DFT results

TiNb (P4/mmm) was studied in r2SCAN, where its DOS near E$_F$ (about ±0.2 eV) equals 1.405 states/eV per atom and its average Fermi velocity equals 4.273 10⁵ m/s.
Within HSE06, a neutral Ge vacancy (site 2 of 3) in Sn3Si4Ge7 (R3) (28-atom cell) (remark: doubtful: a label or description may not fit the structure that was computed) is found to have a calculated HOMO-LUMO gap of 0.000 eV, a net spin magnetic moment per cell of 0.500 μ_B and a largest on-site spin moment of 0.162 μ_B.
Au$_2$AgZn (P4/mmm) was studied in HSE06, where its DOS near E$_F$ (about ±0.2 eV) equals 0.229 states/eV per atom and its average Fermi velocity equals 13.30 10⁵ m/s.
HfZr2TiS2O6 (C2) was studied in HSE06, where its ΔH$_f$ equals -2.81 eV/atom.
Within PBEsol, GaAl$_2$P$_3$ (Cmc2$_1$) is found to have an atomic volume of 20.3 Å3/atom.
Within PBEsol, substitutional Mo on the W site in TaWV$_2$C$_4$ (P2/m) (1/4 substitution) is found to have an energy of substitution of -0.15 eV.
Zr$_4$CoNi (I422) was studied in PBEsol, where its ΔH$_f$ equals -0.32 eV/atom.
Within PET-MAD-S 1.6 (machine-learned potential), the (11-20) surface of NaAgCdSe2 (P3m1) (4.3 Å film) is found to have an E$_{surf}$ of 0.38 J m⁻².
The (110) surface plane of KAgC$_2$ (P4/mmm) (12.0 Å thick film) was studied in HSE06, where its valence band maximum below the vacuum level equals 5.90 eV.
A (11-20) film of CaZrP2 (about 9 Å thick (on the ordered crystal's own axes), with Cd for the outermost Ca) was studied in PBEsol, where its work function equals 4.71 eV.
Substitutional Si on the Ga site (8-fold site) in CaRhGa$_3$ (I4mm) (1/15 substitution) was studied in TM (remark: doubtful: it includes the strain energy of another functional's geometry), where its energy of substitution equals -0.18 eV.
Substitutional Al on the Ti site in TiSnS$_2$Se$_2$ (P$\bar{3}$m1) (1/4 substitution) was studied in PET-OMat-S+D3(BJ) (machine-learned potential), where its energy of substitution equals 1.60 eV.
Within PBEsol, NaAcPb2Se3S (Imm2) is found to have an atomic volume of 28.1 Å3/atom.
RuRh$_2$Co (R$\bar{3}$m) was studied in r2SCAN (remark: without LO-TO splitting), where its ω$_{max}$(Γ) equals 255 cm^-1.
Within r2SCAN, the (010) surface plane of Cr$_4$Ni (Fmmm) (5.8 Å thick film) (remark: doubtful: the cells may be in different spin or electronic states, so their differences needn't come from the stated change) is found to have a work function of 4.58 eV.
A neutral Ga monovacancy (site 2 of 3) in InGa$_5$Al$_2$N$_8$ (C222) (32 atoms/cell) was studied in TASK, where its net spin magnetic moment per cell equals 3 μ_B and its largest on-site spin moment equals 0.589 μ_B.
The (001) surface plane of ScTi$_3$ (Cmcm) (9.3 Å thick film) was studied in PBEsol, where its E$_{surf}$ equals 1.78 J m⁻².
The (110) surface of ScTi4Ir5 (P4/mmm) (8.3 Å film) was studied in optPBE-vdW, where its calculated bandgap energy equals 0.00 eV.
Within PBEsol, substitutional Mg on the Be site in CsBeCuS$_2$ (Cmme) (1/8 substitution) is found to have a calculated widest band gap in the vicinity of the Fermi level of 1.615 eV and a calculated HOMO-LUMO gap of 1.615 eV.
TiNbCN (C2/m) was studied in r2SCAN+rVV10, where its DOS near E$_F$ (about ±0.4 eV) equals 0.369 states/eV per atom.
The (001) surface plane of IrCo (I4$_1$/amd) (7.4 Å thick film) was studied in rVV10, where its DOS near E$_F$ (about ±0.2 eV) equals 1.655 states/eV per atom, its spin polarization near the Fermi level equals -7.81 % and its largest on-site spin moment equals 1.319 μ_B.
La$_2$ZnCdSi$_2$ (C2) was studied in TM, where its DOS near E$_F$ (about ±0.4 eV) equals 0.638 states/eV per atom.
LiSb$_3$O$_4$Cl$_2$ (Amm2) was studied in PBEsol, where its lowest zone-center optical phonon frequency (negative if imaginary) equals 84.32 cm^-1.
Within GW (G0W0@r2SCAN), ScNbO4 (I41/a) is found to have a calculated bandgap energy of 5.00 eV. In the lab, ScNbO4 (monoclinic wolframite-type, P2/c) shows a band gap of 4.8 eV (powder, UV-vis diffuse reflectance).